Computed values

Q: What does DFT (PBEsol) give for Sc4RuAu2Ga (#166)?
A: The volume per atom is 18.0 A^3/atom.

Q: What does HSE12s give for Zr2S (#194) (under 5 GPa)?
A: The volume per atom is 19.4 A^3/atom.

Q: What does DFT (PBEsol) give for GdC2 (C2/m)?
A: The polycrystalline longitudinal sound velocity is 4.701 km s⁻¹, the S-wave velocity of the polycrystalline material is 2.402 km s⁻¹ and the elastic-constant Debye temperature T_D is 339.1 K.

Task: estimate the hybrid DFT (HSE06) result for Zr2Ga3 (Cmcm).
Answer: bulk modulus 118 GPa

Q: What does MS2 give for AlB2P2Sb (#156)?
A: The calculated E_gap is 0.78 eV.

Task: estimate the PET-OMat-S (machine-learned potential) result for CsKGe2Bi2 (#156).
Answer: volume per atom 37.8 A^3/atom

Task: estimate the PET-OMat-S (machine-learned potential) result for W2MnPd9 (#123) (remark: without LO-TO splitting).
Answer: maximum zone-center phonon frequency (no LO-TO splitting) 206 cm^-1

Task: estimate the RPA@r2SCAN result for MgAl2HfO6 (#164).
Answer: formation energy from the elements -3.23 eV per atom

Q: What does DFT (r2SCAN) give for FeS2 (#58) (in the FeSe2 lattice) (remark: without LO-TO splitting)?
A: The maximum zone-center phonon frequency (no LO-TO splitting) is 330 cm^-1.
When unstrained FeS2 (pyrite, cubic, Pa-3) is measured, the highest zone-centre phonon is 430 cm⁻¹ (single crystal, 300 K, micro-Raman).

Q: What does PET-OMat-S (machine-learned potential) give for MgY2Pd3 (#123)?
A: The C44 is 32.72 GPa, the Poisson's ratio (Hill) is 0.336, the polycrystalline longitudinal sound velocity is 4.222 km s⁻¹, the S-wave velocity of the polycrystalline material is 2.099 km s⁻¹ and the elastic-constant Debye temperature T_D is 258.4 K.

Task: estimate the WC result for SrScAgTe3 (#12) (remark: doubtful: the gap is so narrow that the bands may be inverted).
Answer: hole conductivity effective mass (directional harmonic mean) 0.252 m₀

Task: estimate the hybrid DFT (HSE06) result for Sc2C (#164) (-0.75% (0001) biaxial strain).
Answer: calculated E_gap 0.00 eV

Q: What does DFT (PBEsol) give for Pd3Si4 (#166)?
A: The volume per atom is 15.5 A^3/atom.

Q: What does hybrid DFT (HSE06) give for Al2SSe2 (#9) (uniaxial strain ε = +0.5% along [001])?
A: The calculated minimum direct energy gap is 3.708 eV, the hole conductivity effective mass (directional harmonic mean) is 1.538 m₀, the elastic strain energy is 0.128 meV atom⁻¹ and the uniaxial normal stress (compression negative) is 0.363 GPa.

Q: What does HSE06+D3 give for C6H6In2F2O4 (#2) (under 2 GPa) (remark: doubtful)?
A: The hole conductivity effective mass (directional harmonic mean) is 1.188 m₀.

Q: What does hybrid DFT (HSE06) give for Zn2HgS2Te (#119)?
A: The lattice constant a is 4.124 Å, the unit-cell parameter c is 17.49 Å, the crystallographic density D_x is 5.838 g/cm3, the mean nearest-neighbor separation is 2.466 Å, the smallest first-neighbour distance of zinc is 2.403 Å and the maximum first-shell bond length around zinc is 2.616 Å.

Task: estimate the DFT (PBEsol) result for MnSiN2 (P63/mmc) (remark: not the ground state).
Answer: formation energy from the elements -0.25 eV per atom

Q: What does DFT (r2SCAN) give for thortveitite-type In2Si2O7 (uniaxial strain ε = -0.8% along [001])?
A: The volume per atom is 12.0 A^3/atom.
Experiment gives unstrained In2Si2O7 (C2/m) a volume of 11.89 Å³/atom (300 K, diffraction).

Task: estimate the DFT (r2SCAN) result for Ba2ZrO4 (#139) (in the Ba2AlO4 lattice).
Answer: bulk modulus 221 GPa

Task: estimate the DFT-LDA result for Bi2RuFeO6 (#123).
Answer: calculated E_gap 0.00 eV

Task: estimate the DFT (PBEsol) result for InAl4N5 (Imm2).
Answer: bulk modulus 186 GPa

Q: What does TASK give for W2Mo2SeTe7 (#156) (uniaxial strain ε = +2% along [1-100])?
A: The hole conductivity effective mass (directional harmonic mean) is 1.220 m₀.

Q: What does optB88-vdW give for Pt2NiIrAl6 (P3m1) (remark: doubtful: it includes the strain energy of another functional's geometry)?
A: The formation energy from the elements is -0.89 eV per atom.

Task: estimate the mTASK result for InSnO3 (#162) (-0.8% (0001) biaxial strain).
Answer: energy at which optical absorption first reaches 10 per micrometre 3.795 eV, reflectivity at 589 nm 10.01 %, 589 nm refractive index 1.925, optical extinction coefficient at a wavelength of 589 nm 0.000, 193 nm refractive index 1.831 and optical extinction coefficient at a wavelength of 193 nm 0.640